{"compound": "TiGeO4", "space_group": "Cmmm", "system": "+1% (010) biaxial strain, out-of-plane dimension fixed", "method": "HSEsol", "calculated minimum direct energy gap [eV]": 2.731}
{"compound": "Na2NiO2", "space_group": "Immm", "system": "uniaxial ε_[100] = +3%, ε⊥ = 0", "method": "LDA", "energy relative to the unstrained structure [meV/atom]": 8.351, "σ_uniaxial (tensile > 0) [GPa]": 7.469}
{"compound": "Au3Ag5Sn8", "space_group": "Pm", "method": "PBEsol", "density [g/cm3]": 9.611, "average nearest-neighbour interatomic distance [Å]": 2.798, "a [Å]": 7.443, "b [Å]": 4.361, "unit-cell edge length c [Å]": 11.07, "lattice parameter β (conventional cell) [degrees]": 90.14}
{"compound": "MnNi3", "space_group": "P4/mmm", "system": "uniaxial [001] strain of -1.6%", "method": "PET-OMat-S (machine-learned potential)", "cell volume per atom [A^3/atom]": 10.7, "observed": "unstrained MnNi3 (Pm-3m): volume = 11.60 Å³/atom (diffraction)"}
{"compound": "ZrSiGe2", "space_group": "R3m", "method": "PBE", "E_f [eV per atom]": 0.25}
{"compound": "Cs3YBr6", "space_group": "Fm-3m", "system": "at 3 GPa", "method": "rSCAN", "remark": "doubtful: the result may have an error that comes from the set-up or the analysis", "electron band mass [mₑ]": 0.64}
{"compound": "NiO8Cl2", "system": "2D sheet, in-plane strain: +1%, biaxial", "method": "PBEsol", "magnetization M [Bohr magnetons per atom]": 0.18}
{"compound": "yttrium niobate", "space_group": "P2_1", "system": "-2.4% biaxial strain parallel to (100)", "method": "MACE-MPA-0 (machine-learned potential)", "cell volume per atom [A^3/atom]": 12.1, "observed": "unstrained YNbO4 (C2/c): volume = 12.36 Å³/atom (diffraction)"}
{"compound": "In2PCl", "space_group": "R-3m", "method": "PBEsol", "cell volume per atom [A^3/atom]": 24.1}
{"compound": "ordered CdSe0.25Te0.75", "space_group": "R3m", "system": "+2% biaxial strain parallel to (10-10)", "method": "PBEsol", "remark": "doubtful: the gap is so narrow that the bands may be crossed or inverted", "calculated E_gap [eV]": 0.14}
{"compound": "CaInGe", "space_group": "P-62m", "method": "LAK", "remark": "doubtful", "average DOS within approximately ±0.2 eV of the Fermi level [states/eV per atom]": 0.294}
{"compound": "Hf3Si3N8", "space_group": "P31c", "system": "on the lattice of Ge3Si3N8", "method": "MS2", "calculated E_gap [eV]": 3.09}